compound; space group; system; method; remark; result; measured
GaAlSb2; #160; biaxial ε∥ = +1%, (0001) plane; HSE06@PBE; -; computed Eg 0.62 eV; -
W2Ti2S3Se5; #156; -; PBE+D3(BJ); -; mean atomic volume 19.4 A^3/atom; -
NiMn2Se4; #227; ε_[001] = -1.5%, uniaxial; SevenNet-0 (machine-learned potential); -; "E(ε) − E(0) 0.820 meV per atom; uniaxial normal stress (compression negative) -0.956 GPa"; -
Rb4ZnPAs; #160; -; MACE-MPA-0 (machine-learned potential); -; B0 14 GPa; -
rocksalt VN; #225; -; MACE-MPA-0 (machine-learned potential); -; "polycrystalline shear modulus in the Voigt-Reuss-Hill approximation 93.99 GPa; Young's modulus E in the Hill approximation 254.5 GPa; elastic constant C11 496.6 GPa; elastic constant C12 187.4 GPa; elastic constant C44 66.57 GPa; Voigt-Reuss-Hill Poisson ratio ν_VRH 0.354"; "shear modulus 142 GPa (NaCl type), Young's modulus 380 GPa (cubic, 298 K); VN (Fm-3m): C11 533 GPa (film, line-focus acoustic microscopy), C12 135 GPa (film, line-focus acoustic microscopy), C44 133 GPa (film, line-focus acoustic microscopy), Poisson's ratio 0.256 (film, VRH average of measured elastic constants)"
TiTaO4; P-421m; -2.25% biaxial strain in the (001) plane, other dimensions held; AM05; -; "density of states within about 0.4 eV of the Fermi energy 0.546 states/eV per atom; DOS spin polarization near EF 32.58 %; largest atomic spin magnetic moment 0.515 Bohr magnetons; E(ε) − E(0) 19.85 meV per atom; average in-plane stress (σxx + σyy)/2 (tensile > 0) -12.74 GPa"; -
Al4P2BiSb; #25; ε_[010] = -1.2%, uniaxial; GGA-PBEsol; -; lowest optical phonon frequency at Γ (imaginary shown as negative) 42.76 cm⁻¹; -
Ti6GaAs; #187; biaxial ε∥ = -1%, (0001) plane; DFT-LDA; -; density of states within about 0.2 eV of the Fermi energy 0.921 states/eV per atom; -
vacancy-ordered double perovskite Cs2SnCl6; -; -; HSE06@PBE; -; computed Eg 4.03 eV; optical gap 4.39 eV (powder, UV-vis absorption edge)
ferroelectric LiNbO3; #161; ε_[1-100] = -2%, uniaxial; r²SCAN; -; "direction-averaged hole mass mh (harmonic mean) 1.892 m0; E(ε) − E(0) 2.432 meV per atom; uniaxial normal stress (compression negative) -3.725 GPa"; -
Rb2NiTe2; Immm; -2% uniaxial strain along [010]; MACE-MPA-0 (machine-learned potential); without LO-TO splitting; ω_max(Γ) 223 cm⁻¹; -
Sc2Ga2AlN5; #160; -; GGA-PBEsol; -; mean atomic volume 9.9 A^3/atom; -
HfTiS6; -; sheet, -2% biaxial strain in its plane; PET-MAD-S 1.6 (machine-learned potential); -; "E(ε) − E(0) 7.179 meV per atom; avg. in-plane σ2D (tension > 0) -2.692 N/m"; -
MnNbVO6; R3; -; r²SCAN; -; total magnetic moment per atom 0.18 μB/atom; -
Fe2CoMn; #160; biaxial ε∥ = -1%, (0001) plane; GGA-PBEsol; doubtful; total magnetic moment per atom 0.87 μB/atom; -
MoReP2Cl2; Cm; -; GGA-PBE; -; density of states within about 0.2 eV of the Fermi energy 0.473 states/eV per atom; -
MoNbN2; I41/amd; -; r²SCAN; doubtful: it includes the strain energy of another functional's geometry; relative energy E_rel (reference: P-6m2 structure) 121.5 meV per atom; -
MnS2; #205; in the ferromagnetic phase; HSE; -; largest atomic spin magnetic moment 1.128 Bohr magnetons; MnS2 (pyrite, Pa-3): ordered moment 5 μB (for Mn)
ZrSnS4; #10; ε_[001] = +2%, uniaxial; HSE; -; computed smallest valence-to-conduction band gap at the same k-point 1.219 eV; -
CsCoCl3; P63/mmc; no spin; GGA-PBE; -; mean atomic volume 26.8 A^3/atom; CsCoCl3 (P63/mmc): volume 27.09 Å³/atom (diffraction)
Hf5Nb3; #6; at a pressure of 5 GPa; DFT-LDA; -; computed Eg 0.00 eV; -
In2GaAlP4; #115; biaxial ε∥ = +0.5%, (001) plane; GW (G0W0 from PBE); -; computed smallest valence-to-conduction band gap at the same k-point 1.945 eV; -
InMnCl3; R3m; -; GGA-PBEsol; "not the ground state; doubtful"; effective mass of electrons 1.31 m0; -
InGa2PAs2; Imm2; -; r²SCAN; -; mean atomic volume 23.6 A^3/atom; -